Computed values

According to HSE06+BSE, alpha-quartz SiO2 (shear strain of +4.5% between the [0001] and [11-20] directions) has a binding energy of the lowest direct exciton of 1.223 eV and a refractive index at 589 nm with excitons of 1.595. Experiment gives unstrained SiO2 (quartz, P3121) a refractive index of 1.55 (average index). Experiment gives unstrained SiO2 (α-quartz, P3121) an exciton binding energy of 0.6 eV (single crystal, approximate, absorption edge minus first exciton peak).

At the MACE-MPA-0 (machine-learned potential) level, Zn4S2SeTe (space group P3m1) shows a volume of 23.4 Å³ per atom.

According to DFT (PBEsol), Pb3SnSe3Te (space group Amm2) (-3% biaxial (001) strain at constant perpendicular cell length) has a reflectance at 589 nm of 65.04 %, a refractive index at 589 nm of 5.403, an extinction coefficient at 589 nm of 4.564, a refractive index at 193 nm of 1.215 and an extinction coefficient at 193 nm of 1.512.

At the LC-ωPBE level, SrAuSe2 (space group C2/m) shows a calculated smallest direct gap of 5.626 eV.

According to r2SCAN meta-GGA, La2NiO4 (space group Cmce) has a lattice constant a of 5.467 Å, a lattice constant b of 12.41 Å, a lattice constant c of 5.620 Å, a density of 6.976 g/cm³ and a mean distance to the nearest neighbour of 2.148 Å. Experiment gives it a = 5.45, b = 12.512, c = 5.527 Å (diffraction, on the paper's own axes). Experiment gives La2NiO4 (Fmmm) a density of 7.02 g/cm³ (powder, 298 K, from literature cell parameters, X-ray density).

At the r2SCAN meta-GGA level, Mn6GaSn (space group P4/mmm) (remark: not the ground state) shows a calculated band gap of 0.00 eV.

At the DFT (PBEsol) level, CuB2GeO6 (space group R-3) shows a net moment of 0.10 μB per atom.

According to MACE-MPA-0 (machine-learned potential), La4Ir3Ge (space group Pmm2) (at 1.5 GPa) has a volume of 24.4 Å³ per atom.

At the MACE-MPA-0 (machine-learned potential) level, In2B2PAsSb2 (space group Amm2) shows a shear modulus (Hill average) of 10.34 GPa, a Young's modulus (Hill average) of 28.80 GPa, a Poisson's ratio (Hill average) of 0.393, a longitudinal speed of sound in a polycrystal of 3.223 km/s, a transverse speed of sound in a polycrystal of 1.354 km/s and an elastic Debye temperature of 162.4 K.

At the rVV10 level, C14H12N2O4 (space group P-1) (+1.6% biaxial (001) strain at constant perpendicular cell length) shows a calculated smallest direct gap of 2.728 eV.

According to HLE17, Cs2MgCdP2 (space group P-4m2) (remark: doubtful) has a hole mass (harmonic mean over directions) of 0.817 m_e.

At the DFT-LDA level, YNiSb (space group F-43m) (+1.6% biaxial (001) strain at constant perpendicular cell length) (remark: doubtful: the gap is so narrow that the bands may be inverted) shows a mean electron mass of 0.78 electron masses.

According to r2SCAN meta-GGA, LaRuPb (space group P4/nmm) (on the lattice of LaRuGe) has a density of states within about 0.2 eV of the Fermi level of 0.910 states/eV per atom.

At the PET-OMat-S (machine-learned potential) level, InB3N4 (space group Cm) (remark: without LO-TO splitting) shows a top optical phonon of 1199 cm⁻¹.

At the DFT (PBEsol) level, V4Mn3 (space group R-3m) shows a density of states within about 0.2 eV of the Fermi level of 0.616 states/eV per atom.

According to r2SCAN meta-GGA, Bi2Si3O9 (space group P63/m) (ε = +2.4% along [1-100], all other strain components zero) has a hole mass (harmonic mean over directions) of 2.232 m_e, an energy relative to the unstrained cell of 2.808 meV/atom and a uniaxial stress, positive in tension of 3.120 GPa.

According to DFT (PBEsol), AgSbSn (space group R-3m) has a density of 7.614 g/cm³, a mean distance to the nearest neighbour of 2.896 Å, a lattice constant a of 4.750 Å, a lattice constant c of 23.33 Å and a mean distance from the Ag site to its 8 nearest neighbours of 2.912 Å.

At the WC level, AuInSe2 (space group R-3m) shows a density of states within about 0.2 eV of the Fermi level of 0.122 states/eV per atom.

According to PET-MAD-S 1.6 (machine-learned potential), Zr3Au2In (space group P4/mmm) ([001] axis strained uniaxially by +1%) has a volume of 20.4 Å³ per atom.

At the WC level, InGaAl8As4P6 (space group Pm) (+1.5% biaxial strain in the (001) plane, other dimensions held) shows a hole mass (harmonic mean over directions) of 0.283 m_e.

At the HSE06+D3(BJ) level, C2N2O6S2 (space group C2/c) (at 6 GPa) shows a calculated band gap of 5.27 eV.

According to DFT-LDA, L12 LaSn3 (remark: doubtful) has a density of states within about 0.2 eV of the Fermi level of 0.581 states/eV per atom.

According to r2SCAN meta-GGA, delafossite PtCoO2 has a volume of 10.3 Å³ per atom.

According to DFT-LDA, Pt5CuP (space group P4/mmm) ([100] axis strained uniaxially by +2.4%) has a volume of 14.5 Å³ per atom.

According to PET-OMat-S (machine-learned potential), LiPt3 (space group Pm-3m) has a shear modulus (Hill average) of 72.65 GPa, a Young's modulus (Hill average) of 193.4 GPa, an elastic constant C11 of 253.6 GPa, an elastic constant C12 of 159.4 GPa, an elastic constant C44 of 97.12 GPa and a Poisson's ratio (Hill average) of 0.331.

According to r2SCAN meta-GGA, Ta2Nb2SiC2 (space group R3m) (R3m atomic arrangement with 21% mixed pairs) has an energy of formation of -0.51 eV per atom.

At the LDA+SOC level, PdIn2 (space group Fm-3m) shows a density of states within about 0.2 eV of the Fermi level of 0.386 states/eV per atom.

At the HSE06 hybrid DFT level, K2HgSiSSe3 (space group Cm) shows a mean distance from the K site to its 4 nearest neighbours of 3.242 Å.

At the HSE06 hybrid DFT level, Ti3Nb2Cr2 (space group C2/m) shows a calculated band gap of 0.00 eV.

At the r2SCAN meta-GGA level, MnRh2Al4 (space group P4/mmm) shows an elastic constant C33 of 215.7 GPa, an elastic constant C44 of 95.58 GPa, a largest spin moment on one atom of 3.285 μB, a Poisson's ratio (Hill average) of 0.304, a longitudinal speed of sound in a polycrystal of 6.090 km/s and a transverse speed of sound in a polycrystal of 3.231 km/s.

At the DFT (PBEsol) level, KTlO (space group C2/m) ([010] axis strained uniaxially by -3.6%) shows a longest distance from Tl to its first shell of neighbours of 2.396 Å and a mean transverse strain of 0.867 %.

At the HSE06 hybrid DFT level, CuCr5Se8 (space group F-43m) (+2.4% biaxial (001) strain at constant perpendicular cell length) shows a net moment of 1.07 μB per atom.